Calculated properties

Calculations on BaSrRhGe [#160] with optB88-vdW yield a density of states within about 0.2 eV of the Fermi level of 1.001 states/eV per atom. Calculations on HgNiC4N4S4 [#82] with GGA-PBEsol yield a largest spin moment on one atom of 1.421 μB. In the lab, TaN (P-62m) shows a volume of 11.34 Å³/atom (diffraction). With TPSS, we obtain for ε-tantalum(III) nitride [#189] a volume of 11.5 Å³ per atom. With HSE06, we obtain for CoAg4Al3 [Pm] (on the lattice of CoAg4Cu3) a calculated band gap of 0.00 eV. Calculations on Cd6S3Se2Te [R3m] with MACE-MPA-0 (machine-learned potential) yield a bulk modulus of 42 GPa. When GeF4 (I-43m) at ambient pressure is measured, the volume is 16.50 Å³/atom (diffraction). With HSE06+D3, we obtain for GeF4 [I-43m] (at 1 GPa) (remark: doubtful: two programs disagree under rev-vdW-DF2) a volume of 15.0 Å³ per atom. Calculations on Cu2ZrTe3 [#11] with HSE12s yield a calculated band gap of 0.39 eV. Calculations on VW4Ge3 [I4/mcm] with PET-OMAD-S (machine-learned potential) yield a volume of 14.6 Å³ per atom. With HSE06, we obtain for BaHfSb2O8 [C2/m] (+1.5% biaxial strain in the (001) plane) an electron effective mass of 0.48 electron masses. With PET-OMat-S (machine-learned potential), we obtain for HgZnSSe [#186] an elastic constant C44 of 19.51 GPa, a Poisson's ratio (Hill average) of 0.319, a longitudinal speed of sound in a polycrystal of 3.599 km/s, a transverse speed of sound in a polycrystal of 1.854 km/s and an elastic Debye temperature of 210.8 K. With LDA, we obtain for Ca5PdAg4 [#123] a formation energy of -0.39 eV per atom. Calculations on LaN2 [Fm-3m] with rMS-RPBEl yield a density of states within about 0.2 eV of the Fermi level of 1.396 states/eV per atom and a mean Fermi velocity of 3.098 10⁵ m/s.